DFT-PBE run on orthorhombic indium gallium antimonide InGa₃Sb₄ [Amm2, No. 38] finished: calculated band gap = 0.0 eV; vs lab value: Ga0.75In0.25Sb (alloy, F-43m): band gap 0.5 eV (polycrystal, 300 K, electrical and optical)
DFT-HSE06 run on rhombohedral KNbO₃ finished: calculated band gap = 3.6 eV
DFT-PBEsol run on rutile HfO₂ [P4₂/mnm, No. 136], +3% (001) biaxial strain, out-of-plane dimension fixed finished: calculated band gap = 3.7 eV; vs lab value: HfO2 (phase not stated): band gap 5.6 eV (approximate, gate dielectric)
DFT-HSE06 run on molybdenum selenide MoSe₂, free-standing 2D crystal, +2% in-plane uniaxial strain perpendicular to the shortest lattice vector finished: calculated band gap = 2.0 eV
HSE06@PBE run on vacancy-ordered double perovskite Cs₂SnCl₆ [Fm3̄m, No. 225], +1.5% (001) biaxial strain, out-of-plane dimension fixed finished: calculated band gap = 4.1 eV; vs lab value: unstrained Cs2SnCl6 (vacancy-ordered double perovskite, Fm-3m): band gap 3.9 eV
HSE06@PBE run on tetragonal Mg₂SnSiN₄ [I4̄, No. 82], uniaxial strain ε = +1.6% along [001] finished: calculated band gap = 3.2 eV
DFT-PBEsol run on stannite Cu₂CdSnSe₄ [I4̄2m, No. 121], -0.5% (001) biaxial strain finished: calculated band gap = 0.0 eV; vs lab value: unstrained Cu2CdSnSe4 (I-42m): band gap 0.96 eV
GLLB-SC run on 14H-SiC, +1.5% (101̄0) biaxial strain, out-of-plane dimension fixed finished: calculated band gap = 2.9 eV; vs lab value: unstrained SiC (phase not stated): band gap 2.3 eV (298 K, one of two polymorphs)
HSE06@PBE run on defect chalcopyrite CdGa2Se4 [I-4], -3% biaxial strain in the (001) plane, other dimensions held finished: calculated band gap = 2.4 eV; vs lab value: unstrained CdGa2Se4 (I-4): band gap 2.47 eV (powder, 295 K, diffuse reflectance)
GW (G0W0@PBE) run on GeSi2 [Imm2] finished: calculated band gap = 1.0 eV
DFT (LDA) run on monoclinic Sn₆SSe₂Te₃ [C2/m, No. 12], +2% (001) biaxial strain finished: calculated band gap = 0.0 eV
DFT (LDA) run on orthorhombic gallium indium arsenide GaIn₅As₆ [Pmm2, No. 25] finished: calculated band gap = 0.0 eV